{"formula": "ordered Cd0.8Hg0.2Te0.3S0.1Se0.6", "sg": "#6", "xc": "Stillinger-Weber (force field)", "transverse speed of sound in a polycrystal [km/s]": 1.988, "elastic Debye temperature [K]": 214.2}
{"formula": "AlGa2N3 (1 1 0)", "sg": "#20", "case": "4.2 Å film", "xc": "r2SCAN meta-GGA", "remark": "doubtful", "work function [eV]": 5.7}
{"formula": "Cu3Nb4", "sg": "#65", "case": "niobium-site molybdenum (15-fold site), 1 in 16", "xc": "r2SCAN meta-GGA", "density of states within about 0.4 eV of the Fermi level [states/eV per atom]": 0.845}
{"formula": "La3PSe2", "sg": "#12", "xc": "HSE06 hybrid DFT", "calculated band gap [eV]": 0.0}
{"formula": "KClF6 (11-20)", "sg": "#148", "case": "3.7 Å film", "xc": "TASK", "electron affinity [eV]": 5.0}
{"formula": "AlMnSi", "sg": "#129", "xc": "HSE06 hybrid DFT", "remark": "doubtful: it includes the strain energy of another functional's geometry", "formation energy [eV/atom]": 0.0}
{"formula": "orthorhombic iron tetraboride (0 0 1)", "case": "4.5 Å film", "xc": "r2SCAN meta-GGA", "remark": "doubtful: a missing or small moment may come from starting with too little spin, or none", "density of states within about 0.2 eV of the Fermi level [states/eV per atom]": 0.401}
{"formula": "Cu2SiSe3", "sg": "#44", "xc": "HSEsol", "density of states within about 0.4 eV of the Fermi level [states/eV per atom]": 0.025}
{"formula": "MgRb2HF3 (1 0 0)", "sg": "#71", "case": "4.0 Å film", "xc": "SevenNet-0 (machine-learned potential)", "surface energy [J/m2]": 0.3}
{"formula": "Hf3Sc2YC3N3", "sg": "#8", "xc": "DFT-LDA", "density of states within about 0.4 eV of the Fermi level [states/eV per atom]": 0.137}
{"formula": "ZrS2I2", "case": "iodine-site bromine in a sheet, 1 in 12", "xc": "GGA-PBEsol", "ionization energy [eV]": 6.1}
{"formula": "Cs2AuCuSe2", "sg": "C2/m", "xc": "GGA-PBEsol", "formation energy [eV/atom]": -0.7}
{"formula": "NbTl2CsTe4", "sg": "#121", "xc": "PET-OMAD-S (machine-learned potential)", "formation energy [eV/atom]": -0.4}
{"formula": "ZrTiSe4", "sg": "C2/m", "case": "sheet, 1 layer", "xc": "rVV10", "work function [eV]": 5.5}
{"formula": "Li16AuCu3", "sg": "#87", "xc": "MACE-MPA-0 (machine-learned potential)", "shear modulus (Hill average) [GPa]": 9.02, "Young's modulus (Hill average) [GPa]": 23.98, "elastic constant C11 [GPa]": 36.42, "elastic constant C12 [GPa]": 11.09, "elastic constant C13 [GPa]": 21.24, "elastic constant C33 [GPa]": 31.85}
{"formula": "manganese ditelluride", "sg": "#164", "case": "two-dimensional crystal, 1 layer", "xc": "r2SCAN+rVV10", "net magnetic moment [μB/atom]": 1.0}
{"formula": "wolframite-type magnesium molybdate", "sg": "#13", "experimental value": "MgMoO4 (C2/m): refractive index 1.83 (powder, at 589 nm, middle principal value, grain immersion in white light)", "xc": "HSE06+BSE", "binding energy of the lowest direct exciton [eV]": 0.715, "energy of the lowest bright exciton [eV]": 3.309, "refractive index at 589 nm with excitons": 2.397}
{"formula": "Al4CdP4Se", "sg": "#160", "case": "neutral phosphorus vacancy (site 2 of 4), 40-atom cell", "xc": "r2SCAN+D3(BJ)-ATM", "remark": "doubtful: the moment doesn't fit the electron count, so bands are partly filled on this k-mesh", "net spin moment of the cell [μB]": 0.778, "largest spin moment on one atom [μB]": 0.077}
{"formula": "Co3Ru3Mo2", "sg": "#187", "case": "neutral molybdenum vacancy (site 1 of 2), 24-atom cell", "xc": "r2SCAN meta-GGA", "density of states within about 0.4 eV of the Fermi level [states/eV per atom]": 0.942, "spin polarisation near the Fermi level [%]": -29.83, "net spin moment of the cell [μB]": 14.1, "largest spin moment on one atom [μB]": 1.723}
{"formula": "Ir3MoTi4 (1 0 0)", "sg": "#139", "case": "8.8 Å film", "xc": "PET-OMAD-S (machine-learned potential)", "surface energy [J/m2]": 2.4}
{"formula": "BiSb3Se4Te2", "case": "sheet", "xc": "LAK", "ionization energy [eV]": 5.8}
{"formula": "zircon lutetium orthovanadate (1 0 0)", "case": "7.0 Å film", "xc": "GGA-PBEsol", "surface energy [J/m2]": 0.6}
{"formula": "AlNiGe", "sg": "#216", "case": "nickel-site palladium, 1 in 8", "xc": "HSE06 hybrid DFT", "substitution energy [eV]": -0.2}
{"formula": "SnLa8Sb3Te4", "sg": "#166", "case": "neutral tellurium vacancy (site 1 of 2), 32-atom cell, from the pure elements", "xc": "GGA-PBEsol", "formation energy [eV]": 4.2}